Simulation summary

Q: What does HSE12s give for Au(Mg) (next to 2 Ga, 8 Mg and 2 Zn) in Mg₆ZnGa (space group Fmmm, orthorhombic) (1 in every 24 substituted)?
A: The density of states N(E) averaged over approximately EF ± 0.4 eV is 0.357 states/eV per atom.

Task: estimate the r²SCAN result for V(Ta)⁰ (site 3 of 3) in Ta₃TiC₃Si (space group Cm, monoclinic) (24-atom supercell, elemental reference states) (remark: doubtful: this method may have relaxed the cell to another structure than the given one).
Answer: energy of formation 4.34 eV

Q: What does r²SCAN give for the (110) facet of HfMoN (space group P4/nmm, tetragonal) (9.0 Å thick)?
A: The density of states N(E) averaged over approximately EF ± 0.2 eV is 0.310 states/eV per atom.

Task: estimate the r2SCAN+SOC result for the (10-10) surface of Sc3Sb2S (space group P-3m1) (13.6 Å film).
Answer: density of states N(E) averaged over approximately EF ± 0.2 eV 0.422 states/eV per atom

Q: What does optB86b-vdW give for the (100) facet of Zr₃CoBi (space group P2₁/m, monoclinic) (13.5 Å thick)?
A: The electron work function is 3.84 eV.

Q: What does GAM give for Pb(Ti) in Ti₂VO₅ (space group C2/c, monoclinic) (1 in every 8 substituted) (remark: doubtful: it includes the strain energy of another functional's geometry)?
A: The substitutional energy is 4.74 eV.

Q: What does SG4 give for the (010) facet of Cu₅Zn₆ (space group Immm, orthorhombic) (9.4 Å thick) (remark: doubtful)?
A: The density of states N(E) averaged over approximately EF ± 0.2 eV is 0.306 states/eV per atom.

Q: What does GGA-PBEsol give for Pt(Ta) (site 1 of 3) in pentatantalum trisilicide (space group Fmmm, orthorhombic) (1 in every 20 substituted)?
A: The density of states N(E) averaged over approximately EF ± 0.4 eV is 0.412 states/eV per atom.

Q: What does GGA-PBEsol give for Ni substituting for Fe in FePd6In (space group P4/mmm) (1 in 4)?
A: The substitutional energy is 0.59 eV.

Q: What does r²SCAN give for the (001) facet of Ta₁₀W (space group C2/m, monoclinic) (12.3 Å thick)?
A: The mean nearest-neighbour distance is 2.717 angstrom, the vertical distance between the film's topmost and bottommost nuclei is 11.11 angstrom and the min. internuclear distance is 2.552 angstrom.

Q: What does r2SCAN+SOC give for LiTl (space group Pm3̄m, cubic)?
A: The volume is 20.2 Å³ per atom.
As measured, LiTl (Pm-3m) has a volume of 20.07 Å³/atom (diffraction).

Task: estimate the rVV10 result for an atomically thin sheet of ZrTi₂Se₆ (space group C2/m, monoclinic) (2 ML).
Answer: cleavage energy 0.39 J m⁻²